Computed values

| formula | space group | case | theory | remark | result | observed |
|---|---|---|---|---|---|---|
| imiterite (Ag$_{2}$HgS$_{2}$) | - | - | HSE12s | - | calculated bandgap energy 1.58 eV | - |
| Rb2UO4 | I4/mmm | (100) surface, 10.8 Å film | r2SCAN | - | surface energy per unit area 0.62 J/m² | - |
| CaBi2O6 | P42/mnm | neutral O vacancy (site 1 of 2), 36-atom cell, from the pure elements | PBEsol | - | E$_{form}$ 1.16 eV | - |
| Ca$_{2}$Pd$_{2}$TeSeO$_{12}$ | C2 | - | HISS | - | calculated bandgap energy 4.51 eV | - |
| YBiO$_{2}$F$_{2}$ | P$\bar{4}$m2 | neutral fluorine vacancy, periodic cell with 24 atoms | HSE06 | - | calculated largest energy gap near the Fermi level 1.229 eV; calculated energy of the lowest unoccupied state relative to the highest occupied state 0.732 eV; total spin moment per cell 1 μ_B; maximum site-projected spin moment 0.146 μ_B | - |
| Mo$_{2}$Zn | P$\bar{3}$m1 | (10$\bar{1}$0)-oriented surface, film thickness 19.1 Å | r2SCAN | - | surface energy per unit area 3.16 J/m² | - |
| ordered Ir$_{4}$Mg$_{2.5}$Cd$_{0.5}$Si | Amm2 | - | PBEsol | - | DOS within ~0.4 eV of E$_{F}$ 0.409 states/eV per atom; ΔH$_{mix}$ relative to Ir$_{4}$Cd$_{3}$Si (I4/mmm) and Ir$_{4}$Mg$_{3}$Si (I4/mmm) -11.73 meV/atom | - |
| Na$_{3}$ErCl$_{6}$ | P2$_{1}$/c | (010)-oriented surface, film thickness 3.6 Å | PBEsol | - | IP 6.67 eV | - |
| CaNbIr$_{2}$Al | F222 | - | LDA | - | DOS within ~0.4 eV of E$_{F}$ 0.733 states/eV per atom | - |
| Co$_{2}$Pt$_{2}$Ni$_{3}$ | C2/m | (100)-oriented surface, film thickness 12.0 Å | HSE12s | doubtful: the run may have ended in a false, metastable or unconverged electronic or spin state | work function Φ 4.11 eV | - |
| ordered AgCd$_{0.5}$Zn$_{1.5}$GaS$_{4}$ | P1 | - | DD-PBE0 | - | calculated largest energy gap near the Fermi level 2.733 eV; calculated energy of the lowest unoccupied state relative to the highest occupied state 2.733 eV | - |
| Mg3HgS4 | Cmmm | neutral Hg vacancy, 32-atom cell | PBEsol | doubtful: the moment doesn't fit the electron count, so bands are partly filled on this k-mesh | calculated largest energy gap near the Fermi level 0.992 eV; calculated energy of the lowest unoccupied state relative to the highest occupied state 0.000 eV | - |
| Na$_{3}$H$_{2}$I | Immm | (100)-oriented surface, film thickness 8.6 Å | rSCAN | doubtful: it includes the strain energy of another functional's geometry | surface energy per unit area 0.29 J/m² | - |
| SnZrS$_{3}$ | Pnma | bismuth substituting for zirconium, 1 out of 8 | HSE06 | - | calculated largest energy gap near the Fermi level 1.278 eV; calculated energy of the lowest unoccupied state relative to the highest occupied state 0.000 eV | undoped SnZrS3 (Pnma): band gap = 1.21 eV (powder, optical measurement) |
| Ta2Mo5C3N4 | P-6m2 | P substituting for C (next to 3 Mo and 3 Ta), 16.7% P | PBEsol | - | DOS within ~0.4 eV of E$_{F}$ 0.440 states/eV per atom | - |
| LiSr$_{4}$B$_{3}$N$_{6}$ | Im$\bar{3}$m | neutral nitrogen vacancy, periodic cell with 28 atoms | optB88-vdW | - | total spin moment per cell 0.925 μ_B; maximum site-projected spin moment 0.086 μ_B | - |
| NbS | P3m1 | copper substituting for niobium, 1 out of 18 | PBEsol | - | ΔE$_{sub}$ 1.64 eV | - |
| CuAl$_{5}$ | P$\bar{6}$m2 | neutral copper-on-aluminum antisite defect (site 2 of 3), periodic cell with 24 atoms | LDA | - | DOS within ~0.4 eV of E$_{F}$ 0.400 states/eV per atom | - |
| SrCa$_{2}$LaRu | P4/mmm | neutral lanthanum vacancy, periodic cell with 30 atoms | r2SCAN | - | DOS within ~0.4 eV of E$_{F}$ 0.845 states/eV per atom | - |
| ordered Mg$_{0.4}$Hg$_{0.2}$Zn$_{0.4}$Se | I$\bar{4}$m2 | - | HSE06 | - | calculated lowest direct band-gap energy E$_{dir}$ 1.856 eV | - |
| Ag$_{2}$CdSiS$_{4}$ | Pmn2$_{1}$ | hafnium substituting for cadmium, 1 out of 4 | HSE06 | doubtful: it includes the strain energy of another functional's geometry | ΔE$_{sub}$ 0.93 eV | - |
| TaNb$_{2}$Mo$_{3}$ | P4/mmm | (110)-oriented surface, film thickness 4.5 Å | SevenNet-0 (machine-learned potential) | - | surface energy per unit area 2.39 J/m² | - |
| CuMnVO$_{4}$ | Cmcm | titanium substituting for vanadium, 1 out of 4 | PBEsol | not the ground state | total spin moment per cell 19 μ_B; maximum site-projected spin moment 3.608 μ_B | - |
| Ti2TaPt3 | Imma | Mn substituting for Ti (next to 8 Pt, 2 Ta and 2 Ti), 1 in 12 | PBEsol | doubtful | ΔE$_{sub}$ 1.10 eV | - |
| SrMg$_{2}$Sn$_{2}$ | P4/nmm | (100)-oriented surface, film thickness 9.5 Å | MS-PBEl | doubtful: it includes the strain energy of another functional's geometry | surface energy per unit area 0.59 J/m² | - |
| BaAg$_{3}$In$_{4}$ | P4/mmm | neutral silver vacancy (8-fold site), periodic cell with 32 atoms | r2SCAN | - | DOS within ~0.4 eV of E$_{F}$ 0.437 states/eV per atom | - |
| HfFe$_{2}$Al | P4/mmm | neutral iron-on-hafnium antisite defect, periodic cell with 32 atoms | PBEsol+DMFT | - | largest persistent d-electron local moment in the paramagnet 2.150 μ_B; largest instantaneous d-electron local moment 2.512 μ_B | - |
| Y$_{2}$NiAl$_{8}$ | P4/mmm | neutral aluminum-on-yttrium antisite defect, periodic cell with 33 atoms | HSE06 | - | DOS within ~0.4 eV of E$_{F}$ 0.280 states/eV per atom | - |
| RbCdIrCl$_{6}$ | P312 | (11$\bar{2}$0)-oriented surface, film thickness 13.0 Å | PBEsol | - | surface energy per unit area 0.38 J/m² | - |
| β-ZnP2 | P21/c | - | rMS-RPBEl | - | calculated largest energy gap near the Fermi level 1.054 eV; calculated energy of the lowest unoccupied state relative to the highest occupied state 1.054 eV | band gap = 1.6 eV (beta, monoclinic, exciton optical spectroscopy) |
| beta-WB | Cmcm | Ag substituting for W, 1 in 14 | PBEsol | - | ΔE$_{sub}$ 3.02 eV | - |
| La$_{3}$Pd$_{2}$Pt$_{2}$Ga$_{4}$ | Immm | - | HSE06 | - | DOS within ~0.4 eV of E$_{F}$ 0.557 states/eV per atom; ΔH$_{mix}$ relative to La$_{3}$Pd$_{4}$Ga$_{4}$ (Immm) and La$_{3}$Pt$_{4}$Ga$_{4}$ (Immm) -24.90 meV/atom | - |